Simulation summary

Within HSE06, NaMg2AlSeS3 (Cm) is found to have a lattice constant a of 8.499 Å, a cell parameter along the b axis of 8.568 Å, a c of 6.636 Å, a density of 2.413 g/cm3, a nearest-neighbor distance averaged over all atoms of 2.378 Å and a conventional unit-cell parameter β of 128.8 degrees. Within HSE06, RbIBr2 (R-3m) (uniaxial strain ε = +1.2% along [0001]) is found to have a lattice constant a of 5.585 Å, a c of 24.72 Å, a density of 2.777 g/cm3, a nearest-neighbor distance averaged over all atoms of 2.910 Å, a minimum first-shell distance around I of 2.707 Å and a longest I–X distance (X = first-shell neighbor) of 2.707 Å. Experimentally, unstrained RbIBr2 (phase not stated) has a density of 3.84 g/cm³. Within r2SCAN, La2Hf2O5Se2 (I4/mmm) (biaxially strained by +0.75% in the (001) plane) is found to have a lattice constant a of 4.081 Å, a c of 24.54 Å, a density of 7.092 g/cm3, a nearest-neighbor distance averaged over all atoms of 2.314 Å, a minimum first-shell distance around Hf of 1.924 Å and a longest Hf–X distance (X = first-shell neighbor) of 2.096 Å. Within r2SCAN+D3(BJ), TiMoReS6 (Cm) is found to have a lattice constant a of 15.26 Å, a cell parameter along the b axis of 3.190 Å, a c of 7.078 Å, a density of 5.389 g/cm3, a nearest-neighbor distance averaged over all atoms of 2.386 Å and a conventional unit-cell parameter β of 110.8 degrees. MgIn2 (I4/mmm) (uniaxial strain ε = +1.5% along [110]) was studied in PBEsol, where its lattice constant a equals 3.290 Å, its c equals 13.05 Å, its density equals 5.973 g/cm3, its nearest-neighbor distance averaged over all atoms equals 3.121 Å, its minimum first-shell distance around In equals 3.121 Å and its longest In–X distance (X = first-shell neighbor) equals 3.290 Å. Within r2SCAN, CaCoIn (Pnma) (at 1 GPa) is found to have a lattice constant a of 7.171 Å, a cell parameter along the b axis of 4.274 Å, a c of 7.967 Å, a density of 5.817 g/cm3, a nearest-neighbor distance averaged over all atoms of 2.764 Å and a minimum first-shell distance around Ca of 2.998 Å. ordered Mg0.5Zn0.5O (C2/m) (at 4 GPa) was studied in r2SCAN, where its lattice constant a equals 19.51 Å, its cell parameter along the b axis equals 2.976 Å, its c equals 5.150 Å, its density equals 5.425 g/cm3, its nearest-neighbor distance averaged over all atoms equals 2.091 Å and its minimum first-shell distance around Zn equals 2.108 Å. C28H22O2S4 (P21/c) (at 4 GPa) was studied in r2SCAN+D3(BJ), where its lattice constant a equals 10.03 Å, its cell parameter along the b axis equals 5.076 Å, its c equals 19.88 Å, its density equals 1.737 g/cm3, its nearest-neighbor distance averaged over all atoms equals 1.188 Å and its minimum first-shell distance around C equals 1.075 Å. Experimentally, C28H22O2S4 (P21/c) has a = 10.771, b = 5.514, c = 20.877 Å (single crystal, 293 K, single-crystal X-ray diffraction, on the paper's own axes). Within HSE06, BaCu2SnS4 (I222) (at 2 GPa) is found to have a lattice constant a of 6.341 Å, a cell parameter along the b axis of 7.247 Å, a c of 8.021 Å, a density of 4.607 g/cm3, a nearest-neighbor distance averaged over all atoms of 2.348 Å and a minimum first-shell distance around Ba of 3.217 Å. Experiment gives BaCu2SnS4 (trigonal, P31) at ambient pressure a density of 4.616 g/cm³ (single crystal, calculated from X-ray cell). Within r2SCAN+rVV10, GeS (P4/nmm) is found to have a lattice constant a of 3.835 Å, a c of 5.608 Å, a density of 4.216 g/cm3 and a nearest-neighbor distance averaged over all atoms of 2.404 Å. In experiments on GeS (amorphous), the density is 3.31 g/cm³ (red-brown form, specific gravity). Within r2SCAN, La8Cu2Ag (C2/m) (biaxially strained by -0.8% in the (010) plane) is found to have a lattice constant a of 18.72 Å, a cell parameter along the b axis of 5.322 Å, a c of 7.073 Å, a density of 6.675 g/cm3, a nearest-neighbor distance averaged over all atoms of 2.957 Å and a minimum first-shell distance around La of 2.826 Å. Within HSE06, ordered CuInS1.5Te0.5 (C2) (at 1 GPa) is found to have a lattice constant a of 12.79 Å, a cell parameter along the b axis of 5.700 Å, a c of 5.682 Å, a density of 5.202 g/cm3, a nearest-neighbor distance averaged over all atoms of 2.400 Å and a minimum first-shell distance around In of 2.478 Å. AlB2-type CrB2 (P6/mmm) (uniaxial strain ε = -0.5% along [0001]) was studied in PBEsol, where its lattice constant a equals 2.990 Å, its c equals 2.870 Å, its density equals 5.500 g/cm3, its nearest-neighbor distance averaged over all atoms equals 1.899 Å, its minimum first-shell distance around B equals 1.726 Å and its longest B–X distance (X = first-shell neighbor) equals 1.726 Å. Experiment gives unstrained CrB2 (P6/mmm) a density of 5.2 g/cm³. Experiment gives unstrained CrB2 (θ, AlB2 type, P6/mmm) a = 2.969, c = 3.066 Å. InGaSe2Te (Cm) was studied in r2SCAN+D3(BJ), where its lattice constant a equals 6.935 Å, its cell parameter along the b axis equals 4.006 Å, its c equals 10.14 Å, its density equals 5.695 g/cm3, its nearest-neighbor distance averaged over all atoms equals 2.590 Å and its conventional unit-cell parameter β equals 103.3 degrees. Within r2SCAN, ordered Ba0.5Sr0.5Ga3Al0.5In0.5 (Imm2) (biaxially strained by -1% in the (010) plane) is found to have a lattice constant a of 6.395 Å, a cell parameter along the b axis of 6.530 Å, a c of 21.72 Å, a density of 5.749 g/cm3, a nearest-neighbor distance averaged over all atoms of 2.789 Å and a minimum first-shell distance around In of 2.660 Å. TiMo3Se6Te2 (Imm2) was studied in r2SCAN+D3(BJ), where its lattice constant a equals 3.391 Å, its cell parameter along the b axis equals 26.34 Å, its c equals 5.918 Å, its density equals 6.691 g/cm3, its nearest-neighbor distance averaged over all atoms equals 2.562 Å and its minimum first-shell distance around Ti equals 2.537 Å. La4Bi3Te (P2/c) (biaxially strained by -1% in the (100) plane) was studied in r2SCAN, where its lattice constant a equals 8.169 Å, its cell parameter along the b axis equals 9.272 Å, its c equals 8.029 Å, its density equals 7.573 g/cm3, its nearest-neighbor distance averaged over all atoms equals 3.285 Å and its minimum first-shell distance around Bi equals 3.274 Å. InAlS3 (R3c) (biaxially strained by +1% in the (0001) plane) was studied in PBEsol, where its lattice constant a equals 6.360 Å, its c equals 16.69 Å, its density equals 4.056 g/cm3, its nearest-neighbor distance averaged over all atoms equals 2.433 Å, its minimum first-shell distance around Al equals 2.406 Å and its longest Al–X distance (X = first-shell neighbor) equals 2.490 Å. Within r2SCAN, Sr6Ca6SnSi5 (P-6) (biaxially strained by -0.75% in the (0001) plane) is found to have a lattice constant a of 8.088 Å, a c of 9.808 Å, a density of 3.064 g/cm3, a nearest-neighbor distance averaged over all atoms of 3.172 Å, a minimum first-shell distance around Sn of 3.171 Å and a longest Sn–X distance (X = first-shell neighbor) of 3.488 Å. V5Ru2Fe (I4/mmm) (uniaxial strain ε = +1% along [001]) was studied in r2SCAN, where its lattice constant a equals 4.146 Å, its c equals 11.95 Å, its density equals 8.294 g/cm3, its nearest-neighbor distance averaged over all atoms equals 2.532 Å, its minimum first-shell distance around V equals 2.516 Å and its longest V–X distance (X = first-shell neighbor) equals 3.120 Å. Ba2ScBiN6 (P4/mmm) (uniaxial strain ε = +1.6% along [110]) was studied in r2SCAN, where its lattice constant a equals 4.348 Å, its c equals 8.564 Å, its density equals 6.285 g/cm3, its nearest-neighbor distance averaged over all atoms equals 2.326 Å, its minimum first-shell distance around Sc equals 2.124 Å and its longest Sc–X distance (X = first-shell neighbor) equals 2.174 Å. BaVNiP2 (I-4m2) (+2% biaxial strain in the (001) plane) was studied in PBEsol, where its lattice constant a equals 3.939 Å, its c equals 12.26 Å, its density equals 5.392 g/cm3, its nearest-neighbor distance averaged over all atoms equals 2.515 Å, its minimum first-shell distance around Ba equals 3.353 Å and its longest Ba–X distance (X = first-shell neighbor) equals 3.939 Å. La4NiO8 (Cmmm) was studied in r2SCAN, where its lattice constant a equals 5.304 Å, its cell parameter along the b axis equals 12.70 Å, its c equals 5.307 Å, its density equals 6.894 g/cm3, its nearest-neighbor distance averaged over all atoms equals 2.093 Å and its minimum first-shell distance around Ni equals 1.828 Å. Zr2Ti2CN3 (R3m) was studied in r2SCAN, where its lattice constant a equals 3.152 Å, its c equals 30.77 Å, its density equals 6.251 g/cm3, its nearest-neighbor distance averaged over all atoms equals 2.199 Å, its minimum first-shell distance around Zr equals 2.254 Å and its longest Zr–X distance (X = first-shell neighbor) equals 2.296 Å.